In the lab, Bi2Se3 (R-3m) shows a volume of 28.38 Å³/atom (diffraction).
Task: estimate the RPBE result for paraguanajuatite (bismuth selenide) (remark: it relaxed far from the starting structure).
Answer: volume 37.5 Å³/atom

Experiment gives K2Hg(CN)4 (Fd-3m) a volume of 23.61 Å³/atom (diffraction).
Task: estimate the LAK result for cyanospinel potassium tetracyanomercurate.
Answer: volume 23.6 Å³/atom

Task: estimate the rev-vdW-DF2 result for α-calcium tetraborate.
Answer: volume 9.9 Å³/atom

Measurements on Sr2YTaO6 (P21/c) find a volume of 14.04 Å³/atom (293 K, diffraction).
Q: What does PBE0 give for double perovskite strontium yttrium tantalate?
A: The volume is 14.0 Å³/atom.

Q: What does optB86b-vdW give for half-Heusler ErPdBi?
A: The volume is 24.3 Å³/atom.

As measured, SbTeI (C2/m) has a volume of 34.63 Å³/atom (diffraction).
Q: What does OFR2 give for antimony telluroiodide (SbTeI) (C2/m, no. 12)?
A: The volume is 35.2 Å³/atom.

In the lab, SiS2 (Ibam) shows a volume of 24.96 Å³/atom (diffraction).
Q: What does r2SCAN+D3 give for orthorhombic silicon disulfide?
A: The volume is 24.3 Å³/atom.

Q: What does HSE06+D3 give for bismuth telluroiodide (BiTeI) (P3m1, no. 156)?
A: The volume is 35.6 Å³/atom.

Task: estimate the PBE+D3 result for the calcium aluminum niobium oxide Ca<sub>2</sub>AlNbO<sub>6</sub> (P2<sub>1</sub>/c, no. 14).
Answer: volume 11.1 Å³/atom

When CsGdHgSe3 (Cmcm) is measured, the volume is 31.44 Å³/atom (153 K, diffraction).
Q: What does r2SCAN+rVV10 give for CsGdHgSe3 (Cmcm)?
A: The volume is 31.2 Å³/atom.

As measured, CsAg5Te3 (P42/mnm) has a volume of 27.51 Å³/atom (diffraction).
Q: What does LDA give for the cesium silver telluride CsAg<sub>5</sub>Te<sub>3</sub> (P4<sub>2</sub>/mnm, no. 136)?
A: The volume is 25.0 Å³/atom.

When NiGa (Pm-3m) is measured, the volume is 12.02 Å³/atom (diffraction).
Q: What does HSE06 give for beta-NiGa?
A: The volume is 12.0 Å³/atom.

In the lab, CsSbSe2 (P21/c) shows a volume of 35.65 Å³/atom (diffraction).
Q: What does BEEF-vdW give for CsSbSe<sub>2</sub> (P2<sub>1</sub>/c, no. 14)?
A: The volume is 39.7 Å³/atom.

Measurements on Tl3CuNb2Se12 (P21/c) find a volume of 26.09 Å³/atom (175 K, diffraction).
Task: estimate the HSE06 result for the thallium copper niobium selenide Tl<sub>3</sub>CuNb<sub>2</sub>Se<sub>12</sub> (P2<sub>1</sub>/c, no. 14) (remark: it relaxed far from the starting structure).
Answer: volume 28.9 Å³/atom

In the lab, LiYF4 (I41/a) shows a volume of 11.93 Å³/atom (diffraction).
Q: What does PBE0 give for LiYF4 (I41/a)?
A: The volume is 12.0 Å³/atom.

Experimentally, NdVO4 (I41/amd) has a volume of 14.39 Å³/atom (diffraction).
Task: estimate the optB86b-vdW result for tetragonal neodymium vanadate.
Answer: volume 14.5 Å³/atom